orthorhombic Pd3AlPb2Cl2 (Imm2, #44) / LDA (remark: doubtful: the k-mesh, or the interpolation on it, may be too coarse) / electronic DOS in a window of about ±0.2 eV centered on the Fermi energy: 0.339 states/eV per atom
2H-copper indium oxide / PET-OMAD-S+D3(BJ) (machine-learned potential) / V/N: 13.4 Å3/atom [experiment: CuInO2 (R-3m): volume = 13.60 Å³/atom (diffraction)]
In3PAs2 (I-4m2) / GGA-PBE / polycrystalline shear modulus in the Voigt-Reuss-Hill approximation: 27.27 GPa / VRH Young's modulus: 69.82 GPa / elastic stiffness constant C11: 94.93 GPa / elastic stiffness constant C12: 23.23 GPa / elastic stiffness constant C13: 40.90 GPa / elastic stiffness constant C33: 76.85 GPa
wurtzite aluminium antimonide / GGA-PBE / V/N: 30.3 Å3/atom [experiment: AlSb (F-43m): volume = 28.86 Å³/atom (diffraction)]
hexagonal SiGe (P6_3/mmc, #194), +2.4% axial strain along [11-20] at fixed cross-section / GGA-PBEsol / computed energy gap: 0.17 eV [experiment: Si0.5Ge0.5 (alloy, amorphous): optical gap = 1.45 eV (film, hydrogenated a-Si,Ge:H, about 50 at.% Ge, glow discharge, Tauc plot)]
monoclinic Ag2PdSn (Pm, #6), uniaxial strain ∥ [100]: +0.8% / GGA-PBE / electronic DOS in a window of about ±0.2 eV centered on the Fermi energy: 0.377 states/eV per atom / E(ε) − E(0): 0.171 meV atom⁻¹ / σ_uniaxial (tensile > 0): 0.408 GPa
orthorhombic La2NiSi6 (Amm2, #38) / GGA-PBEsol / V/N: 19.0 Å3/atom
orthorhombic Cu2GeSe3 (Imm2), -0.5% biaxial strain in the (001) plane / PBE+D3 / electronic DOS in a window of about ±0.2 eV centered on the Fermi energy: 0.144 states/eV per atom
tetragonal CdHg3Br8 (P-42m, #111), -2% (001) biaxial strain / PBE0@PBE / computed energy gap: 3.37 eV
trigonal CoPt2Ni2Si4 (P3m1, #156) / GGA-PBEsol / heat of formation: -0.38 eV/atom
hexagonal SrIn2 (P6_3/mmc, #194), uniaxial strain ∥ [1-100]: +1% / GGA-PBE / average lateral strain: -0.267 %
NiO (Fm-3m) / optB88-vdW (remark: doubtful) / elastic stiffness constant C44: 44.63 GPa / Hill-averaged Poisson ratio: 0.385 / longitudinal wave velocity of the polycrystalline aggregate: 6.436 km/s / aggregate shear-wave velocity V_S: 2.784 km/s / Debye temperature (elastic): 450.3 K [experiment: C44 = 110 GPa (298 K, experiment quoted from du Plessis et al. 1971), Poisson's ratio = 0.28 (single crystal, 298 K), longitudinal speed of sound = 6.6 km/s (293 K), transverse speed of sound = 3.68 km/s (293 K), Debye temperature = 578 K (NaCl structure, from elastic constants, from measured elastic constants)]